Simulation summary

Crystal & Symmetry & Case & Theory & Result & lab value \\
\hline
CuMn2(HAsO4)2(OH)2 & No. 14 & - & r²SCAN & atomic volume 10.9 Å³ per atom & - \\
W2Cl6F & No. 131 & - & r²SCAN+U & atomic volume 26.2 Å³ per atom & - \\
ReCoB & No. 62 & - & r²SCAN & atomic volume 9.8 Å³ per atom & volume = 9.94 Å³/atom (diffraction) \\
ThSbI & No. 62 & no spin & r²SCAN+rVV10 & shear modulus μ 13 GPa; Young modulus 35 GPa & - \\
BaFe2OSe2 & Pmmn & - & HSE06 & calculated energy gap 2.95 eV & - \\
Sr2Ru3Si3 & No. 129 & - & r²SCAN & atomic volume 21.0 Å³ per atom & - \\
CuAlSi2As4 & No. 82 & - & HSEsol & calculated minimum direct band gap 1.34 eV; ρ 4.48 g cm⁻³; formation energy ΔEcp relative to the most competing phases -12 meV atom⁻¹ & - \\
Ni3Fe3O8 & No. 44 & - & r²SCAN & formation energy -1.43 eV/atom & - \\
ScSeBr & No. 59 & - & r²SCAN+rVV10 & magnetization M 0.00 μB per atom & - \\
Sc3ZnB4 & No. 187 & - & r²SCAN & atomic volume 12.5 Å³ per atom & - \\
SrCa2TeO6 & No. 2 & - & r²SCAN & formation energy -2.57 eV/atom & - \\
KFeS2 & No. 15 & - & r²SCAN & maximum atomic magnetic moment μ_max 3.24 μB; saturation magnetization 0.00 T & ordered moment = 2.43 μB (for Fe, moment 13 deg from chain axis) \\
Lu5Tl3 & No. 193 & - & r²SCAN & formation energy -0.36 eV/atom & - \\
ScRh2Sn2 & No. 59 & - & a learned potential, on a structure that the potential relaxed and DFT didn't & mean atomic volume of the structure optimised with a machine-learned potential and not with DFT 18.74 Å³ per atom; ΔEf with both energy and relaxation from an ML potential instead of DFT -0.787 eV/atom; ΔE_MLIP vs. competing phases (MLIP-relaxed, not DFT-relaxed) 30 meV atom⁻¹ & - \\
Y2MgSe4 spinel & - & - & PBE & atomic volume 28.5 Å³ per atom & - \\
MgMnO2(OH)2 & C2/c & - & PBE & ρ 3.30 g cm⁻³; formation energy ΔEcp relative to the most competing phases -15 meV atom⁻¹; atomisation energy per atom 4.55 eV/atom & - \\
BaFe2O2S2 & No. 53 & transition: Néel & r²SCAN fit to orders, mean field & T_N^MF (total-energy mapping) 2347 K & - \\
AuWS2 & No. 194 & - & PBE & ρ 8.75 g cm⁻³; formation energy ΔEcp relative to the most competing phases 209 meV atom⁻¹; atomisation energy per atom 4.80 eV/atom; D(EF) 0.10 per eV per atom & - \\
YCd2 & No. 164 & - & r²SCAN & formation energy -0.33 eV/atom & - \\
MnVOF4 & No. 9 & - & PBE & atomic volume 13.2 Å³ per atom & - \\
CsTlY2Se4 & No. 10 & - & r²SCAN+rVV10 & calculated minimum direct band gap 2.34 eV & - \\
BaCdAsF & No. 129 & - & r²SCAN & magnetization M 0.00 μB per atom & - \\
K3ScO2I2 & No. 2 & - & r²SCAN & formation energy -2.30 eV/atom & - \\
Sr3Co2O5I2 & C2/m & - & r²SCAN & ρ 5.25 g cm⁻³; formation energy ΔEcp relative to the most competing phases 76 meV atom⁻¹; atomisation energy per atom 4.66 eV/atom & - \\